When a substitutional Cu impurity at the Ni site in TiCoNiSi6 (space group Cm, No. 8) (1/4 substitution) is calculated with LDA, the lattice constant a is 5.100 Å, the lattice constant b is 5.101 Å, the lattice constant c is 9.785 Å, the mean distance from the doped site to its 8 nearest neighbours is 2.356 Å and the change in volume per atom is 0.491 %.
When PbGe (space group F-43m, No. 216) is calculated with PBE, the lattice constant a is 6.442 Å, the density is 6.952 g/cm³, the mean distance to the nearest neighbour is 2.789 Å and the shortest distance between two atoms is 2.789 Å.
When Ba3HfPb2O9 (space group P4/mmm, No. 123) is calculated with r2SCAN, the lattice constant a is 4.250 Å and the lattice constant c is 12.74 Å.
When a substitutional N impurity at the C site (next to 6 Hf) in Al4Hf2C5 (space group R-3m, No. 166) (doped with 6.67% nitrogen) is calculated with PBEsol, the lattice constant a is 3.302 Å, the lattice constant c is 40.65 Å, the mean distance from the doped site to its 6 nearest neighbours is 2.322 Å and the change in volume per atom is -0.528 %.
We ran PBE on In substituting for Bi (site 3 of 3) in CoBi3 (space group Pnma) (4.17% In) and found that its lattice constant a is 8.890 Å, its lattice constant b is 4.096 Å, its lattice constant c is 11.76 Å, its mean distance from the doped site to its nearest neighbour is 2.795 Å and its change in volume per atom is -0.760 %.
When B3N2P (space group Cm, No. 8) is calculated with PBEsol, the lattice constant a is 10.18 Å, the lattice constant b is 2.760 Å and the lattice constant c is 6.764 Å.
We ran PBE+D3(BJ) on SnSSe (space group Pm, No. 6) and found that its lattice constant a is 6.486 Å, its lattice constant b is 3.751 Å, its lattice constant c is 11.82 Å, its density is 5.305 g/cm³, its mean distance to the nearest neighbour is 2.635 Å and its β of the conventional cell is 90.06 °.
When LaGaSe3 (space group R3c, No. 161) is calculated with PBE, the lattice constant a is 7.129 Å, the lattice constant c is 22.14 Å, the density is 4.555 g/cm³, the mean distance to the nearest neighbour is 2.482 Å and the mean distance from Ga to its 3 nearest neighbours is 2.348 Å.
We ran PBEsol on AlGe10Si (space group P1, No. 1) (pair in the far arrangement) and found that its lattice constant a is 8.025 Å, its lattice constant b is 8.006 Å, its lattice constant c is 10.66 Å and its shortest distance between the two Al atoms is 4.669 Å.
When HfRuTiN3 (space group Imm2) is calculated with PBEsol, the lattice constant a is 3.125 Å, the lattice constant b is 4.142 Å, the lattice constant c is 9.870 Å, the density is 9.605 g/cm³, the mean distance to the nearest neighbour is 2.070 Å and the shortest distance between two atoms is 2.013 Å.
When Pb substituting for In in InGaSSe (space group R3m) (1 in 7) is calculated with PBE+D3(BJ), the lattice constant a is 3.826 Å, the lattice constant c is 24.06 Å, the mean distance from the doped site to its 4 nearest neighbours is 2.770 Å and the change in volume per atom is 1.449 %.
When α-SrSi2 is calculated with r2SCAN, the lattice constant a is 6.544 Å. In experiments on SrSi2 (P4132), a = 6.515 Å (diffraction).
We ran PBE on L12 TaIr3 (space group Pm-3m) and found that its lattice constant a is 3.923 Å, its density is 20.84 g/cm³, its mean distance to the nearest neighbour is 2.774 Å and its shortest distance between two atoms is 2.774 Å. When it is measured, a = 3.889 Å (diffraction) and the density is 20.6 g/cm³ (approximate).
When ZrPtS2Se2 (space group Pm) is calculated with r2SCAN+D3(BJ), the lattice constant a is 5.953 Å, the lattice constant b is 3.673 Å, the lattice constant c is 6.040 Å, the density is 6.397 g/cm³, the mean distance to the nearest neighbour is 2.469 Å and the β of the conventional cell is 91.94 °.
We ran r2SCAN on a substitutional Al impurity at the Pb site (6-fold site) in shandite-type Rh3Pb2Se2 (1/8 substitution) and found that its lattice constant a is 5.761 Å, its lattice constant c is 14.44 Å, its mean distance from the doped site to its 6 nearest neighbours is 2.731 Å and its change in volume per atom is -1.772 %.
We ran r2SCAN on a substitutional Sb impurity at the Ge site (site 6 of 6) in ordered Si0.5Ge0.5 (space group P1, No. 1) (1/24 substitution) and found that its lattice constant a is 3.924 Å, its lattice constant b is 6.832 Å, its lattice constant c is 10.41 Å, its mean distance from the doped site to its 4 nearest neighbours is 2.582 Å and its change in volume per atom is 0.930 %.
When MgZnF4 (space group Cmmm) is calculated with LDA, the lattice constant a is 6.485 Å, the lattice constant b is 6.516 Å and the lattice constant c is 3.055 Å.
We ran r2SCAN+rVV10 on W4SeTe7 (space group Cm) and found that its lattice constant a is 28.91 Å, its lattice constant b is 3.507 Å and its lattice constant c is 6.074 Å.
We ran PBEsol on a substitutional Ba impurity at the La site in LaAlO3 (space group I4/mcm, No. 140) (doped with 25% barium) and found that its lattice constant a is 5.385 Å, its lattice constant c is 7.612 Å, its mean distance from the doped site to its 12 nearest neighbours is 2.738 Å and its change in volume per atom is 1.999 %.
We ran PBEsol on a substitutional Fe impurity at the W site in WSiC2 (space group P3m1, No. 156) (doped with 25% iron) and found that its lattice constant a is 3.070 Å, its lattice constant c is 5.488 Å, its mean distance from the doped site to its 4 nearest neighbours is 1.938 Å and its change in volume per atom is -2.823 %.
We ran PBE on InAl3O6 (space group R3) and found that its lattice constant a is 5.005 Å, its lattice constant c is 13.46 Å, its density is 4.978 g/cm³, its mean distance to the nearest neighbour is 1.911 Å and its mean distance from Al to its 6 nearest neighbours is 1.953 Å.
We ran PBE+D3(BJ) on monoclinic InSe and found that its lattice constant a is 11.89 Å, its lattice constant b is 4.140 Å, its lattice constant c is 4.504 Å, its density is 6.211 g/cm³, its mean distance to the nearest neighbour is 2.689 Å and its β of the conventional cell is 110.8 °. Experiment gives InSe (phase not stated) a density of 5.55 g/cm³.
We ran PBE on a substitutional C impurity at the N site in Zr2AlN MAX phase (1/8 substitution) and found that its lattice constant a is 3.260 Å, its lattice constant c is 14.42 Å, its mean distance from the doped site to its 6 nearest neighbours is 2.279 Å and its change in volume per atom is 0.587 %.
When SnSiC2 (space group P3m1) is calculated with PBEsol, the lattice constant a is 3.320 Å and the lattice constant c is 10.95 Å.
We ran PBE on a substitutional Sn impurity at the Sb site in marcasite CrSb2 (1/16 substitution) (remark: not the ground state) and found that its lattice constant a is 6.060 Å, its lattice constant b is 6.931 Å, its lattice constant c is 3.381 Å, its mean distance from the doped site to its 4 nearest neighbours is 2.811 Å and its change in volume per atom is -0.196 %.
When L12 YPt3 is calculated with PBEsol, the lattice constant a is 4.061 Å. In the lab, it shows a = 4.075 Å (ordered Cu3Au type).
We ran r2SCAN on ordered Ga0.25Al0.75Sb (space group R3m, No. 160) and found that its lattice constant a is 4.367 Å and its lattice constant c is 42.73 Å.
We ran PBE on a substitutional O impurity at the N site (site 3 of 4) in Si2GeN4 (space group P21/m, No. 11) (1/16 substitution) and found that its lattice constant a is 7.844 Å, its lattice constant b is 2.975 Å, its lattice constant c is 7.888 Å, its mean distance from the doped site to its 3 nearest neighbours is 1.889 Å and its change in volume per atom is 1.414 %.
When ordered Ga0.5Al0.5N (space group Pmn21, No. 31) is calculated with PBE, the lattice constant a is 3.174 Å, the lattice constant b is 5.498 Å, the lattice constant c is 5.140 Å, the density is 4.618 g/cm³, the mean distance to the nearest neighbour is 1.917 Å and the shortest distance between two atoms is 1.897 Å.
We ran PBEsol on GeSiO4 (space group C2221) and found that its lattice constant a is 7.060 Å, its lattice constant b is 7.065 Å, its lattice constant c is 7.000 Å, its density is 3.133 g/cm³, its mean distance to the nearest neighbour is 1.649 Å and its shortest distance between two atoms is 1.629 Å.
We ran PBE on a substitutional S impurity at the N site (next to 3 Ga and 1 In) in ordered In0.5Ga0.5N (space group Pmn21, No. 31) (doped with 12.5% sulfur) and found that its lattice constant a is 3.492 Å, its lattice constant b is 6.040 Å, its lattice constant c is 5.714 Å, its mean distance from the doped site to its 4 nearest neighbours is 2.402 Å and its change in volume per atom is 9.238 %.
We ran PBEsol on a substitutional Ga impurity at the Sn site (site 2 of 3) in ordered Sn0.375Si0.625 (space group Amm2, No. 38) (1/12 substitution) and found that its lattice constant a is 4.006 Å, its lattice constant b is 8.303 Å, its lattice constant c is 11.79 Å, its mean distance from the doped site to its 4 nearest neighbours is 2.480 Å and its change in volume per atom is -1.585 %.